Simulation summary

PBE gives RbTaF6 (P6_322) a mass density of 3.38 g/cm^3, an energy above the convex hull of competing phases of 1 meV per atom and a cohesive energy (E_coh) of 5.26 eV per atom.
HSE06 gives RbScTe2 (R-3m) a theoretical energy gap of 1.65 eV.
r2SCAN gives Hf4Ni4Ir3Pt5 (Cmmm) an E_f of -0.85 eV per atom.
r²SCAN+U+rVV10 predicts that CoMoI5 (Ama2) has a mass density of 4.76 g/cm^3.
HSE06 predicts that TlLaHf2S6 (Pmc2_1) has a theoretical energy gap of 1.71 eV.
PBE gives PbS (P6_3/mmc) an E_f of -0.47 eV per atom. As measured, PbS (galena, Fm-3m) has a formation enthalpy of -98.3 kJ/mol (298.15 K).
r2SCAN gives Ni3IrGe3Sb (Pm) a bulk modulus B of 142 GPa.
PBE gives Na2SrSn4 (C2/c) a magnetization M of 0.00 Bohr magnetons per atom.
r2SCAN predicts that La2Co6Ni11C3 (R-3m) has an atomic volume of 12.0 Å³ per atom.
PBE predicts that MnRhP (Pnma) has a maximum atomic magnetic moment μ_max of 3.05 μ_B, a volume magnetization μ_0M of 0.90 T, a spin polarization ratio at the Fermi energy (absolute value) of 49 % and a min(E_non-FM) − E_FM of 118 meV per magnetic atom. Experiment gives MnRhP (P-62m) a saturation moment per atom of 1 μB (4.2 K, magnetization).
r2SCAN gives Li4SnS4 (I222) a theoretical energy gap of 3.03 eV. When Li4SnS4 (orthorhombic, Pnma) is measured, the band gap is 3.54 eV.
HSE06 predicts that KAcMo2O8 (P-3m1) has an E_f of -2.40 eV per atom.
optB86b-vdW predicts that HgSnF8 (C2/m) has an E_f of -1.70 eV per atom.
r2SCAN gives Ti3MnPt2Si3 (Amm2) an E_f of -0.91 eV per atom.
r²SCAN+rVV10 predicts that Cs2RbAg3Sb2 (R-3m) has an E_f of -0.39 eV per atom.
r²SCAN+U+rVV10 predicts that BaLaMnO4 (I4mm) has a mass density of 6.57 g/cm^3, an energy above the convex hull of competing phases of 33 meV per atom and a N(E_F) of 0.15 per eV per atom.